{"compound": "HfSnO4 (100) surface", "space_group": "Cmmm, No. 65", "method": "r2SCAN", "remark": "with the H2O split", "adsorption energy of H2O on a metal or metalloid ion [eV]": -1.80, "adsorption energy of H2O on a metal or metalloid ion less that of NH3 [eV]": -0.14}
{"compound": "K3AuSn4", "space_group": "Pmmn, No. 59", "method": "r2SCAN", "bulk modulus [GPa]": 17}
{"compound": "Ru7B3 (0001) surface", "space_group": "P6_3mc, No. 186", "method": "r2SCAN", "surface energy [J/m2]": 2.72}
{"compound": "Cd2Ge2As3P", "space_group": "C2", "method": "G₀W₀@r2SCAN (with r2SCAN's spin-orbit coupling added)", "calculated least direct gap by G0W0 with spin-orbit coupling [eV]": 0.64, "calculated excess of the least direct gap over the band gap by G0W0 with spin-orbit coupling [eV]": 0.00}
{"compound": "ZrNiGa", "space_group": "P-62m", "system": "(11-21) surface", "method": "RPBE", "adsorption energy of H by RPBE [eV]": -0.90}
{"compound": "MoSi2-type FeAl2", "space_group": "I4/mmm, No. 139", "system": "NM calculation", "method": "r2SCAN", "shear modulus [GPa]": 132, "Young's modulus [GPa]": 312}
{"compound": "GdF3 (gadolinium fluoride)", "space_group": "Fm-3m, No. 225", "method": "r2SCAN", "formation energy [eV/atom]": -4.17, "expt.": "GdF3 (Pnma): formation enthalpy -1699 kJ/mol (298.15 K, calorimetry)"}
{"compound": "BaMg2P2 (10-11) surface", "space_group": "P-3m1, No. 164", "method": "the study of adsorption in HSE06 (starting from r2SCAN+rVV10's structures)", "adsorption energy of CO by HSE06 [eV]": -0.29}
{"compound": "Ti2VMo2 (11-20) surface", "space_group": "R-3m, No. 166", "method": "r2SCAN", "remark": "on (11−20), next to Ti", "barrier to splitting adsorbed H2O in r2SCAN [eV]": 0.11, "transition-state energy for splitting H2O in r2SCAN [eV]": -0.863}
{"compound": "CsHg2Bi", "space_group": "Pnma, No. 62", "method": "r2SCAN", "density [g/cm³]": 8.45, "energy above competing phases [meV/atom]": 36, "cohesive energy [eV/atom]": 1.26, "states at Fermi level [per eV per atom]": 0.15}
{"compound": "CrGeO4", "space_group": "I41md", "method": "r2SCAN", "density [g/cm³]": 5.58, "energy above competing phases [meV/atom]": 26, "cohesive energy [eV/atom]": 5.10}
{"compound": "CoGe53", "space_group": "F-43m, No. 216", "method": "r2SCAN", "net magnetic moment [μB/atom]": 0.02}
{"compound": "InTi5N4", "space_group": "P6_3/mmc, No. 194", "method": "r2SCAN", "density [g/cm³]": 6.00, "energy above competing phases [meV/atom]": 14, "cohesive energy [eV/atom]": 6.14, "states at Fermi level [per eV per atom]": 0.49}
{"compound": "RbGaSe3", "space_group": "P2_1/c, No. 14", "method": "r2SCAN+rVV10", "volume [Å³/atom]": 30.3}
{"compound": "Ag3CuTa8F48", "space_group": "P-1", "system": "(010) surface", "method": "r2SCAN+D4", "surface energy [J/m2]": 0.16}
{"compound": "2H delafossite silver aluminate (10-10) surface", "method": "r2SCAN+rVV10", "semilocal electron affinity [eV]": 3.92, "semilocal ionisation energy [eV]": 5.83}
{"compound": "CuCd2GaTe4", "space_group": "I-42m", "method": "r2SCAN", "electronic permittivity by r2SCAN": 9.55}
{"compound": "PaPt2Al", "space_group": "P6_3/mmc, No. 194", "method": "r2SCAN", "shear modulus [GPa]": 60, "Young's modulus [GPa]": 162}
{"compound": "TaV3C2 (001) surface", "space_group": "Imma, No. 74", "method": "r2SCAN+rVV10", "work function [eV]": 3.72}
{"compound": "Ga8GeO14", "space_group": "Pmc2_1, No. 26", "method": "r2SCAN", "formation energy [eV/atom]": -1.98}
{"compound": "SrNb2O6", "space_group": "P21/c", "system": "interstitial Zn", "method": "the study of a defect in HSE06 (with r2SCAN's lattice and size correction)", "defect's deepest level by HSE06, from the nearer band edge [eV]": 0.35}
{"compound": "chalcopyrite copper gallium sulfide (101) surface", "method": "HSE06, as a correction to r2SCAN+rVV10", "ionisation energy by HSE06 [eV]": 5.93, "electron affinity by HSE06 [eV]": 3.73}
{"compound": "Er5Tl3 (103) surface", "space_group": "I4/mcm, No. 140", "method": "r2SCAN+rVV10", "work function [eV]": 3.46}
{"compound": "LiMgGaF6", "space_group": "P42nm", "method": "r2SCAN+rVV10", "bulk modulus [GPa]": 90}